Computed values

formula  symmetry  system  functional  remark  ω_max(Γ) [1/cm]  lab value
Sc2O2Te  I4/mmm  -  MACE-MPA-0 (machine-learned potential)  without LO-TO splitting  529  -
marcasite-type FeSe2  Pnnm  -  PBEsol  doubtful; without LO-TO splitting  327  -
Mg2 S1 Te1  P3m1  -  PBEsol  without LO-TO splitting  362  -
hafnium germanate  Cmmm  on the lattice of TiGeO4  PBE+U  without LO-TO splitting  889  -
Ba2 O6 Ti1 Zr1  I4mm  on the lattice of Pb2ZrTiO6  LDA  without LO-TO splitting  832  -
O4 Ta1 Ti1  P2₁/c  -  MACE-MPA-0 (machine-learned potential)  without LO-TO splitting  664  -
tellurium-I  -  -0.75% biaxial strain in the (0001) plane  PBEsol+D3  without LO-TO splitting  128  unstrained Te (trigonal, P3121): highest zone-centre phonon = 140 cm⁻¹ (300 K, Raman scattering)
rhombohedral CrCl3  R-3  -  r²SCAN+rVV10  without LO-TO splitting  376  -
Sn2BiTaO6  Fm-3m  -  SevenNet-l3i5 (machine-learned potential)  without LO-TO splitting  798  -
B1 N5 Sc2 Y2  R3m  -  PET-OMat-S (machine-learned potential)  without LO-TO splitting  651  -
ZnCl2  R-3m  -  PBE+D3(BJ)  without LO-TO splitting  253  -
Cu2 Ga2 Hf1 O8 Sn1  Imm2  -  SevenNet-l3i5 (machine-learned potential)  without LO-TO splitting  685  -
Cd1 Te3 Zn2  P6₃mc  -  Stillinger-Weber (force field)  without LO-TO splitting  271  -
Hg1 S2 Zn1  P3m1  -0.8% uniaxial strain along [0001]  PET-MAD-S 1.6 (machine-learned potential)  without LO-TO splitting  326  -
Zn2Ga2O5  P63/mmc  -  SevenNet-0 (machine-learned potential)  without LO-TO splitting  626  -
bulk Janus 3R-MoSSe  -  +3% uniaxial strain along [11-20]  SevenNet-l3i5+D3(BJ) (machine-learned potential)  without LO-TO splitting  412  MoSSe (P3m1): highest zone-centre phonon = 442 cm⁻¹ (film, 1 layer, 10 K, Raman)